First-principles data

Q: What does MACE-MPA-0 (machine-learned potential) give for YLuO3 [R3c]?
A: The compression modulus is 146 GPa.

Task: estimate the r2SCAN meta-GGA result for Ru3IrO8 [P2/m, no. 10].
Answer: electronic density of states near the Fermi level (within about 0.4 eV) 0.479 states/eV per atom

Q: What does DFT (PBEsol) give for Si6GeCSn4 [Pm] (remark: doubtful)?
A: The electronic density of states near the Fermi level (within about 0.4 eV) is 0.206 states/eV per atom.

Task: estimate the MS2 result for In2VPO8 [Amm2, no. 38] (remark: doubtful: it includes the strain energy of another functional's geometry).
Answer: E_f -2.02 eV atom⁻¹

Q: What does PBE+D3(BJ) give for a neutral Cu interstitial in 2H-WSe2 [P63/mmc] (24-atom cell, Se-rich)?
A: The E_form is 2.07 eV.

Q: What does DFT (PBEsol) give for a (11-20)-oriented Si2CGe surface [P3m1, no. 156] (5.1-Å-thick slab)?
A: The work function is 5.00 eV.

Q: What does SCAN give for the (100) facet of gallium orthophosphate (GaPO4) [I-4, no. 82] (7.4-Å-thick slab) (remark: doubtful: it includes the strain energy of another functional's geometry)?
A: The specific surface energy is 1.04 J/m2.

Q: What does DFT (PBEsol) give for a (010)-oriented GeSiO4 surface [Cmmm, no. 65] (15.3-Å-thick slab)?
A: The electron affinity χ is 5.54 eV.

Task: estimate the HSE06 hybrid DFT result for the (010) surface of TaNbP2 [Pc] (14.1 Å film) (remark: doubtful: the step to a band edge, which was taken from another method's bands, may not hold here).
Answer: ionisation energy 3.92 eV

Q: What does DFT-LDA give for a 2D slab of ZrSnSTeSe2?
A: The average distance from each atom to its closest neighbor is 2.630 angstrom, the thickness t measured between outermost atomic centres is 3.393 angstrom, the lattice parameter a is 3.669 angstrom, the b is 6.798 angstrom, the average nearest-neighbor distance around Se (CN = 3) is 2.689 angstrom and the average nearest-neighbor distance around Te (CN = 3) is 2.944 angstrom.

Task: estimate the DFT (PBE) result for a Hg substitutional on Al (Hg_{Al}) in AlGa3As4 [Pm-3m, no. 221] (substituted fraction x = 1/4).
Answer: electronic density of states near the Fermi level (within about 0.4 eV) 0.493 states/eV per atom

Q: What does PBE+D3(BJ) give for a sheet of Bi2Te3-type In2Te3 [R-3m] (3 layers)?
A: The cleavage energy is 0.54 J/m2.

Task: estimate the r2SCAN meta-GGA result for a (110)-oriented CsCl-type LiHg surface (6.9-Å-thick slab).
Answer: electronic density of states near the Fermi level (within about 0.2 eV) 0.340 states/eV per atom

Task: estimate the r2SCAN meta-GGA result for an O substitutional on N (O_{N}) (site 4 of 4) in α-silicon nitride [P31c, no. 159] (substituted fraction x = 1/16).
Answer: calculated width of the largest electronic gap close to EF 4.916 eV and calculated E_LUMO − E_HOMO 0.000 eV
When undoped Si3N4 (P31c) is measured, the optical gap is 5.6 eV (powder, diffuse reflectance edge).

Q: What does r2SCAN+D4 give for a neutral I-on-Se antisite (I_{Se}) in bismuth selenoiodide (BiSeI) [Pnma, no. 62] (24-atom supercell, referenced to the pure elements) (remark: doubtful: it includes the strain energy of another functional's geometry)?
A: The E_form is 1.10 eV.

Q: What does PET-OMAD-S (machine-learned potential) give for Zn substituting for Hg (next to 1 Se and 3 Te) in Hg2SeTe [R3m] (1 in 14)?
A: The substitution energy is -0.71 eV.

Q: What does r2SCAN meta-GGA give for the (0001) facet of ruthenium metal (Ru) (8.6-Å-thick slab)?
A: The work function is 4.98 eV.
Experiment gives it a work function of 5.4 eV (hcp, single crystal, (0001) face).

Q: What does r2SCAN meta-GGA give for a Si substitutional on Sb (Si_{Sb}) in In3As2Sb [P3m1, no. 156] (substituted fraction x = 1/4)?
A: The substitution energy is 1.08 eV.

Task: estimate the DFT (PBE) result for Pd2BC2 [I4/mmm, no. 139].
Answer: lattice parameter a 2.898 angstrom, c 13.82 angstrom, theoretical density 7.086 g/cm^3, average distance from each atom to its closest neighbor 1.741 angstrom and closest atom–atom distance 1.468 angstrom

Q: What does MACE-MPA-0+D3(BJ) (machine-learned potential) give for YScTa2O8 [P2, no. 3]?
A: The volume is 12.3 A^3/atom.

Q: What does DFT (PBEsol) give for the (111) facet of ferrite (iron) (9.0-Å-thick slab)?
A: The magnetic moment is 2.50 Bohr magnetons per atom.

Q: What does DFT (PBEsol) give for a (111)-oriented TiGa3 surface [Pm-3m, no. 221] (4.5-Å-thick slab)?
A: The electronic density of states near the Fermi level (within about 0.2 eV) is 0.845 states/eV per atom.

Task: estimate the DFT (PBEsol) result for a (10-10)-oriented Ta2TiC3 surface [P-3m1, no. 164] (10.8-Å-thick slab).
Answer: average distance from each atom to its closest neighbor 2.074 angstrom, film thickness measured between the outermost atomic centers 9.502 angstrom and closest atom–atom distance 2.001 angstrom

Q: What does DFT (PBEsol) give for GaAlPSb [R3m, no. 160]?
A: The E_f is -0.18 eV atom⁻¹.

Task: estimate the HSE06 hybrid DFT result for the (11-20) surface of Al2PAs [R3m] (7.9 Å film).
Answer: ionisation energy 6.02 eV

Q: What does DFT (PBEsol) give for a (110)-oriented Ti4AgCu surface [P4/mmm, no. 123] (4.1-Å-thick slab)?
A: The electronic density of states near the Fermi level (within about 0.2 eV) is 1.659 states/eV per atom.

Task: estimate the r2SCAN meta-GGA result for a (10-10) film of AgTiGe (about 12 Å thick (on the ordered crystal's own axes), with Tl for the outermost Ag).
Answer: magnetic moment 0.32 Bohr magnetons per atom

Q: What does rev-vdW-DF2 give for Mo4SSeTe6 [P3m1, no. 156]?
A: The calculated E_LUMO − E_HOMO is 0.025 eV.

Task: estimate the DFT (PBE) result for a (100)-oriented PtNiGe2 surface [Pmn21, no. 31] (5.5-Å-thick slab).
Answer: specific surface energy 1.21 J/m2

Q: What does DFT (PBE) give for a neutral P vacancy (V_{P}) (site 1 of 3) in InGaPAs [P1, no. 1] (24-atom supercell, referenced to the pure elements) (remark: doubtful)?
A: The E_form is 2.14 eV.

Task: estimate the optB88-vdW result for a (101)-oriented SrCo2As2 surface [I4/mmm, no. 139] (7.4-Å-thick slab).
Answer: electronic density of states near the Fermi level (within about 0.2 eV) 0.551 states/eV per atom

Task: estimate the vdW-DF2 result for a sheet of VSnS2Se2 [C2/m] (1 layer).
Answer: work function 5.92 eV